Task: estimate the r2SCAN result for Al2ScN3 (P3m1).
Answer: calculated E_g (direct) 3.346 eV

Q: What does PBE give for CdZn2O3 (P3m1) (remark: doubtful: the gap is so narrow that the bands may be crossed or inverted)?
A: The calculated E_g (direct) is 0.066 eV.

Q: What does HSE06@PBE give for β-indium monoselenide (P6_3/mmc) (pressure: 2 GPa)?
A: The calculated E_g (direct) is 1.134 eV.
In the lab, InSe (P63/mmc) at ambient pressure shows a band gap of 1.34 eV (single crystal, 17 K, optical absorption edge).

Task: estimate the HSE06 result for Mo4Se5Te3 (Pm).
Answer: calculated E_g (direct) 1.326 eV

Task: estimate the r2SCAN result for Y2ScInN4 (P2/m).
Answer: calculated E_g (direct) 1.211 eV

Q: What does HSE06@PBE give for Ca3CdO4 (Cmmm) ([100] axis strained by -1.5%, remaining dimensions unchanged)?
A: The calculated E_g (direct) is 4.616 eV.

Task: estimate the LDA result for α-stannous oxide (P4/nmm) (under biaxial strain of +1.6% in the (001) plane).
Answer: calculated E_g (direct) 1.860 eV
Measurements on unstrained SnO (P4/nmm) find a smallest direct gap of 2.27 eV.

Task: estimate the HSE06 result for a two-dimensional crystal of WSSe (both in-plane lattice constants changed by +1.5%).
Answer: calculated E_g (direct) 2.116 eV

Q: What does PBE give for AgCd2AlS4 (Pmn21) (+3% biaxial strain in the (001) plane)?
A: The calculated E_g (direct) is 1.473 eV.

Q: What does r2SCAN give for LiAgCSe3 (Cc) (pressure: 6 GPa)?
A: The calculated E_g (direct) is 1.388 eV.

Q: What does revPBE+D3 give for ZnGeH6 (Imma)?
A: The calculated E_g (direct) is 1.741 eV.

Q: What does PBEsol+U give for Zn2SeTe (P3m1)?
A: The calculated E_g (direct) is 0.799 eV.
Experimentally, ZnSe0.5Te0.5 (alloy, F-43m) has a band gap of 2.3 eV.

Q: What does PBEsol0 give for YSc2Ga2N5 (Imm2) (on the lattice of YSc2In2N5)?
A: The calculated E_g (direct) is 2.371 eV.

Task: estimate the HSE06 result for potassium hexachloroniobate(V) (F-43m) (under biaxial strain of +0.8% in the (001) plane).
Answer: calculated E_g (direct) 3.040 eV

Q: What does vdW-DF-C09 give for In4AlAs5 (R3m) (+4.5% [0001]/[1-100] shear strain) (remark: doubtful: the gap is so narrow that the bands may be crossed or inverted)?
A: The calculated E_g (direct) is 0.048 eV.

Task: estimate the B3LYP result for zinc arsenide (Ia-3) (remark: doubtful: the step to a band edge, which was taken from another method's bands, may not hold here).
Answer: calculated E_g (direct) 1.308 eV
Experiment gives Zn3As2 (I41/acd) a band gap of 1.0 eV.

Q: What does HSE06@PBE give for BaPS3 (P2_1/c)?
A: The calculated E_g (direct) is 4.218 eV.
In the lab, it shows a band gap of 4.3 eV (powder, 295 K, UV-vis diffuse reflectance).

Task: estimate the r2SCAN+rVV10 result for AuGaCl4 (C2/m) (pressure: 0.5 GPa).
Answer: calculated E_g (direct) 1.754 eV

Task: estimate the HSE06 result for aluminum antimonide (F-43m).
Answer: calculated E_g (direct) 2.077 eV
In the lab, it shows a smallest direct gap of 2.22 eV (zincblende, 298 K, electroreflectance).

Q: What does PBE+D3(BJ) give for H2Sb2HfO6 (P-3m1) (at 3 GPa)?
A: The calculated E_g (direct) is 3.091 eV.

Q: What does HSE06@PBE give for a two-dimensional crystal of MoSeTe?
A: The calculated E_g (direct) is 1.603 eV.

Q: What does PBE0@PBE give for KBiHf2O6 (Amm2) (pressure: 8 GPa)?
A: The calculated E_g (direct) is 6.247 eV.

Task: estimate the PBEsol result for cotunnite-type barium hydride.
Answer: calculated E_g (direct) 3.158 eV

Q: What does r2SCAN+D3(BJ) give for Sn5ZnO6 (Pmm2) (+2% strain applied along the [010] axis)?
A: The calculated E_g (direct) is 1.638 eV.